First-principles data

At the hybrid DFT (HSE06) level, In2Ga2PSbAs2 in Pm shows a computed lowest direct bandgap of 0.535 eV and a harmonic mean of the directional hole effective masses of 0.096 m_0.
According to r²SCANh+SOC, Cu₂Sc₂STe₃ in C2, no. 5 (+1% (100) biaxial strain) has a computed lowest direct bandgap of 1.107 eV, a total energy per atom referenced to zero strain of 1.381 meV/atom and an average of the two in-plane principal stresses (tension taken as positive) of 0.921 GPa.
At the DSH level, AlBN₂ in Cm, no. 8 (+1.5% (001) biaxial strain, out-of-plane dimension fixed) shows a computed lowest direct bandgap of 5.465 eV.
According to PBE0, SrAl₂Se₄ in I422, no. 97 has a computed lowest direct bandgap of 4.734 eV.
According to PBE0, Mg2ZnCdHf2O8 in Imm2 (on the lattice of Mg2ZnCdPt2O8) has a computed lowest direct bandgap of 5.681 eV.
According to DFT-PBEsol, Zn₆ZrO₈ in Fm3̄m, no. 225 has a computed lowest direct bandgap of 1.111 eV.
According to evGW@r²SCAN, AgAuICl in Cm, no. 8 has a computed lowest direct bandgap of 4.183 eV.
According to hybrid DFT (HSE06), MgCd₂Hg₂Se₅ in R3m, no. 160 has a computed lowest direct bandgap of 0.856 eV.
Experiment gives unstrained NaNbO3 (Pbcm) a smallest direct gap of 4.45 eV (295 K, spectroscopic ellipsometry). According to PBE0, ilmenite-type NaNbO₃ in R3̄, no. 148 (+2% (0001) biaxial strain, out-of-plane dimension fixed) has a computed lowest direct bandgap of 6.292 eV.
According to DFT (r2SCAN), RhBiSe in P213 has a computed lowest direct bandgap of 0.802 eV.
According to hybrid DFT (HSE06), ReNCl₄ in I4, no. 79 (6 GPa) has a computed lowest direct bandgap of 1.845 eV.
Experimentally, BiTaO4 (P-1) has a band gap of 2.77 eV (powder, UV-visible diffuse reflectance). According to hybrid DFT (HSE06), BiTaO₄ in I4₁/amd, no. 141 has a computed lowest direct bandgap of 4.556 eV.